DFT results

r2SCAN run on rhombohedral YGa3 [R-3m] finished: closest Ga–Ga contact distance = 2.64 Å, minimum Y–Ga interatomic distance = 3.00 Å
r2SCAN+U+rVV10 run on triclinic Tl2SrFeBr6 [P-1] finished: E(VB) − E(VB−1) in the spin channel of the valence-band maximum = 0.25 eV
r2SCAN run on tetragonal La2FeAl4Ge2 [I4/mmm] finished: d(log moment)/d(log volume) = 0.83, modulus of hydrostatic compression = 77.0 GPa
r2SCAN run on tetragonal Ta5Nb3 [P4/mmm] finished: ε″ (interband, 3 eV) = 18, ε″ (interband, 5 eV) = 20
r2SCAN run on monoclinic Pd13Al5 [C2/m] finished: average volume per atom = 14 Å3/atom
r2SCAN+rVV10 run on monoclinic PbBiO2(NO3) [Cm] finished: average QTAIM charge of Pb = 1.44 e, average QTAIM charge of Bi = 1.95 e, average QTAIM charge of N = 0.89 e, average QTAIM charge of O = -0.86 e
r2SCAN+U run on CuZnMo2O8 [P1] finished: opposite-spin valence band edge below the VBM = 0.21 eV, width of the fully spin-polarized energy window above the CBM = 1.62 eV
r2SCAN run on rhombohedral Ba3Ru2IrO9 [R-3m], Ir-193 Mossbauer data finished: chemical isomer shift of Ir relative to iridium metal = -0.92 mm/s
r2SCAN run on Ba2Au5Ga4 [Fmmm] finished: ε″ (interband, 3 eV) = 9.4, ε″ (interband, 5 eV) = 4.8
r2SCAN+rVV10 run on rhombohedral Y8As3PSe3 [R-3m] finished: minimum Y–P interatomic distance = 2.79 Å, minimum Y–As interatomic distance = 2.82 Å, minimum Y–Se interatomic distance = 2.90 Å
r2SCAN run on orthorhombic Sc5As4S [Immm] finished: K0 = 94 GPa
r2SCAN+rVV10 run on monoclinic Y6Bi3SbTe2 [C2/m] finished: C46 = -10.0 GPa
r2SCAN run on BiInTaO6 [P42nm] finished: Bi 6s PDOS per atom integrated over occupied states = 1.5, band center ε_6s − EF of occupied Bi states = -8.64 eV, Bi 6p PDOS per atom integrated over occupied states = 1.1, band center ε_6p − EF of occupied Bi states = -4.79 eV, In 5s PDOS per atom integrated over occupied states = 0.5, band center ε_5s − EF of occupied In states = -6.04 eV
r2SCAN run on tetragonal NiRh4Ga5 [P4/mmm] finished: average volume per atom = 13 Å3/atom
r2SCAN run on tetragonal CrMn2GeN [P-4m2] finished: ΔHf = -0.4 eV atom⁻¹
r2SCAN run on tetragonal SrMnCoP2 [I-4m2] finished: net magnetization = 0.25 T, spin polarization P at the Fermi energy = 52 %
GW (G0W0 from r2SCAN) run on tetragonal AgCd2GaS4 [I-42m] finished: calculated direct band gap = 2.21 eV, quasi-particle pole strength at the valence band top = 0.77, quasiparticle renormalization factor Z at the CBM = 0.81, calculated energy gap including spin-orbit interaction = 2.20 eV, calculated smallest same-k valence-to-conduction gap with SOC = 2.20 eV [observed: AgCd2GaS4 (orthorhombic, Pmn21): optical gap 2.15 eV (300 K); AgCd2GaS4 (Pmn21): band gap 2.28 eV (single crystal, 297 K, optical absorption edge)]
HSE06 run on AgMnF5 [P-1] finished: calculated bandgap Eg for a single spin orientation = 4.76 eV
r2SCAN+rVV10 run on YAlSe3 [Ama2] finished: electron effective mass parallel to the layers = 0.44 m_0, electron effective mass mn* (density of states) = 1.1 m_0, effective density of states in the conduction band at 300 K = 3e+19 cm⁻³, splitting between the lowest and second-lowest conduction bands = 0.05 eV, hole effective mass = 1.5 m_0, in-plane hole effective mass m*h,∥ = 1.3 m_0
r2SCAN run on tetragonal Sr2Sn3 [P4/mbm] finished: density of states at the Fermi level = 0.47 per eV per atom
r2SCAN+U+rVV10 run on LiFe2Br6 [C2/c] finished: EFG tensor eigenvalue Vzz for Li = -0.039 ×10²¹ V/m², Li-site field-gradient asymmetry parameter = 0.96, Li quadrupolar coupling constant CQ (absolute value) = 0.037 MHz, highest nuclear quadrupole resonance frequency of lithium = 0.021 MHz, EFG tensor eigenvalue Vzz for Fe = 6.55 ×10²¹ V/m², Fe-site field-gradient asymmetry parameter = 0.64
r2SCAN run on trigonal RbCd2F6 [P-31m] finished: Rb 4p PDOS per atom integrated over occupied states = 6.0, band center ε_4p − EF of occupied Rb states = -6.88 eV, Cd 4d PDOS per atom integrated over occupied states = 9.8, band center ε_4d − EF of occupied Cd states = -5.26 eV, F 2p PDOS per atom integrated over occupied states = 5.7, band center ε_2p − EF of occupied F states = -1.68 eV
r2SCAN run on Th3P4-type Nd3S4 finished: mean Nd Bader volume = 18.8 Å^3, mean S Bader volume = 25.5 Å^3
r2SCAN run on tetragonal SrCaRh2Si2 [P4mm] finished: density of states at the Fermi level = 0.45 per eV per atom
r2SCAN run on rhombohedral Pd2AgGe4 [R-3m] finished: bare intraband plasma frequency ħω_p = 6.03 eV, lowest of the three principal unscreened plasma energies = 4.88 eV, first (lowest) plasmon energy = 16.12 eV, localised surface plasmon Q factor (−ε1/ε2) for 633 nm light = 0.59, fraction of incident sunlight absorbed by an opaque specimen = 29 %, luminous transmittance of a 10 nm thick film = 22 %
r2SCAN run on tetragonal Ni7InGe2 [I4/mmm] finished: Re(ε) at 633 nm = -8.1, ε2 at 633 nm = 17
r2SCAN run on LaMn3Ge2 [P63/mmc] (remark: metallic, and in good metals electrons carry most of the heat) finished: Pugh ratio (K/G) = 2.19, speed of longitudinal sound waves = 4.29 km s⁻¹, transverse acoustic velocity = 2.29 km s⁻¹, average sound speed v_avg = 2.55 km s⁻¹, Debye temperature = 284 K, glass limit of κ_lat = 0.69 W/(m K)
r2SCAN run on monoclinic AgMn(SeO4)2 [C2/m] finished: Ag 4d PDOS per atom integrated over occupied states = 9.9, band center ε_4d − E_VBM of occupied Ag states = -1.16 eV, Mn 3d PDOS per atom integrated over occupied states = 4.9, band center ε_3d − E_VBM of occupied Mn states = -3.36 eV, Se 4p PDOS per atom integrated over occupied states = 1.4, band center ε_4p − E_VBM of occupied Se states = -6.98 eV
r2SCAN run on Ca4AgInN2 [Amm2] finished: bare plasma frequency ωpl = 2.27 eV, root-mean-square Fermi velocity = 4.20 ×10⁵ m/s, λ × ρ0 = 48.1 ×10⁻¹⁶ Ω m², minimum plasma frequency = 0.74 eV, largest principal plasma frequency = 3.16 eV, ρ0λ along the best axis = 28.7 ×10⁻¹⁶ Ω m²
r2SCAN run on monoclinic Ca2TiTaN4 [P2/m] finished: density of states at the Fermi level = 0.23 per eV per atom
r2SCAN run on orthorhombic Zr6Zn5Sn [Immm] finished: ε″ (interband, 3 eV) = 15, ε″ (interband, 5 eV) = 8.7
r2SCAN run on monoclinic Rh2PtSn4 [C2/m] finished: ΔHf = -0.4 eV atom⁻¹